First-principles data

Q: What does DFT (LDA) give for Zr₆Co₄Si₃Ge₃ [Amm2]?
A: The N(E) within ~0.4 eV of EF is 0.800 states/eV per atom.

Task: estimate the HSE06+D3 result for C₄H₆N₂S₂Sn [Pmmn] (at a pressure of 4 GPa).
Answer: calculated band gap 4.67 eV

Task: estimate the HSEsol result for AlB2-type ZrB2 [P6/mmm].
Answer: N(E) within ~0.2 eV of EF 0.080 states/eV per atom

Q: What does PET-MAD-S 1.6 (machine-learned potential) give for Ra₂Sr₂SiGe [P-4m2]?
A: The V/N is 41.4 Å³ per atom.

Q: What does DFT (r2SCAN) give for In₅Al₂Sb₇ [I-4m2]?
A: The V/N is 33.5 Å³ per atom.

Measurements on TiO2 (α) at ambient pressure find a density of 4.14 g/cm³.
Task: estimate the DFT (PBEsol) result for titanium dioxide (TiO₂) [P6₃/mmc] (at a pressure of 8 GPa).
Answer: a-axis lattice constant 5.767 angstrom, c-axis lattice parameter 9.380 angstrom, crystal density 1.964 g/cc, average nearest-neighbor distance ⟨dNN⟩ 1.763 angstrom, min. O–1NN distance 1.763 angstrom and largest O–ligand distance in the first coordination shell 1.764 angstrom

Q: What does DFT (PBEsol) give for IrMn₈ [I4/mmm] (lattice fixed to that of IrNi₈)?
A: The stiffness matrix element C44 is 199.7 GPa, the isotropic Poisson ratio (VRH) is 0.285, the longitudinal sound speed in the polycrystalline material is 6.953 km s⁻¹, the aggregate shear-wave velocity VS is 3.815 km s⁻¹ and the elastic Debye temperature θD is 571.6 K.

Q: What does r2SCAN+D3(BJ) give for VSnIrS6 [Cm]?
A: The V/N is 19.5 Å³ per atom.

In experiments on MnGa2S4 (C2/c), the volume is 20.77 Å³/atom (diffraction).
Task: estimate the r2SCAN+rVV10 result for MnGa2S4 [P-3m1] (remark: not the ground state).
Answer: V/N 20.6 Å³ per atom

Q: What does DFT (PBEsol) give for Ag₂MgZrSeS₃ [Pm]?
A: The average Ag-site bond length (6 nearest neighbors) is 2.818 angstrom.

Q: What does PET-OMat-S (machine-learned potential) give for Rh4Ir2In2BC [I4/mmm]?
A: The stiffness matrix element C44 is 78.88 GPa, the isotropic Poisson ratio (VRH) is 0.319, the longitudinal sound speed in the polycrystalline material is 5.158 km s⁻¹, the aggregate shear-wave velocity VS is 2.657 km s⁻¹ and the elastic Debye temperature θD is 365.9 K.

Q: What does LAK give for InAlAs2 [P3m1] (-3% biaxial strain in the (11-20) plane)?
A: The ΔE vs. the undeformed cell is 20.62 meV per atom and the direction-averaged in-plane stress σip (positive for tension) is -4.071 GPa.